Calculations on ZnTiF6 (space group R-3) with r2SCAN yield a V/N of 13 Å³/atom.

Calculations on pyrite-type platinum pernitride ((001) plane strained biaxially by -1.6%) with HSE06 yield a V/N of 9 Å³/atom.

Calculations on HfK2Cs2S4 (space group C222) with PET-MAD-S 1.6 (machine-learned potential) yield a V/N of 45 Å³/atom.

With HSE06, we obtain for GaAl2P3 (space group Cc) (-2% uniaxial strain along [100]) a V/N of 20 Å³/atom.

With PET-MAD-S 1.6 (machine-learned potential), we obtain for ordered GaAs0.4P0.6 (space group I-4m2) a V/N of 21 Å³/atom.

With PET-OMat-S+D3(BJ) (machine-learned potential), we obtain for CS2 (space group Cmce) (+4.5% biaxial strain in the (010) plane) a V/N of 27 Å³/atom.

Calculations on ordered K0.25Na0.75I (space group Cmmm) with PBEsol yield a V/N of 35 Å³/atom.

With GFN1-xTB (tight binding), we obtain for Nb9Hf (space group P4/mmm) a V/N of 20 Å³/atom.

Calculations on MnFe (space group Pmma) with PBEsol (remark: doubtful) yield a V/N of 10 Å³/atom.

With rVV10, we obtain for C7H9N (space group C2/c) (under 1.5 GPa pressure) a V/N of 8 Å³/atom. In experiments on C7H9N (C2/c) at ambient pressure, the volume is 9.41 Å³/atom (150 K, diffraction).

With MACE-MPA-0 (machine-learned potential), we obtain for SnGeO3 (space group Cmcm) a V/N of 15 Å³/atom.

With r2SCAN, we obtain for CdPd7 (space group Fm-3m) a V/N of 15 Å³/atom.

Calculations on MgZn5STe3Se2 (space group Pm) with HSE06 yield a V/N of 26 Å³/atom.

With PBEsol, we obtain for MnAg2BaS4 (space group I222) a V/N of 22 Å³/atom.

Calculations on rhenium diboride (space group P63/mmc) with r2SCAN yield a V/N of 9 Å³/atom.

Calculations on ZnSnO3 (space group R32) with HSEsol yield a V/N of 11 Å³/atom.